r2SCAN run on Mg3(PO4)2 (Cmce) finished: bulk modulus B0 = 139 GPa; vs expt.: Mg3(PO4)2 (chopinite (Mg-sarcopside), Mg3(PO4)2-II, P21/c): bulk modulus = 81.6 GPa (powder, 300 K, synchrotron energy-dispersive XRD)
r2SCAN run on Sc2Ir3Al9 (C2/c, No. 15), (010)-oriented surface finished: specific surface energy = 1.70 J m⁻²
r2SCAN run on FeSi2 (Cmce, No. 64) finished: total magnetic moment per atom = 0.00 μB per atom
r²SCAN+rVV10 run on BaSrC3 (P21/m), (11-1) surface finished: specific surface energy = 0.76 J m⁻²